DFT results

magnetite (Fe3O4) (Fd-3m)
functional: RPBE
formation energy: -1.16 eV per atom
observed: formation enthalpy = -1118.4 kJ/mol

Nb₅Ge₃ (No. 140)
functional: vdW-DF3-opt2
formation energy: -0.49 eV per atom

L21 Pd₂ZrSn
functional: r2SCAN0
formation energy: -0.93 eV per atom

kesterite CZTS
functional: DFT (PBEsol)
formation energy: -0.48 eV per atom
observed: formation enthalpy = -467.6 kJ/mol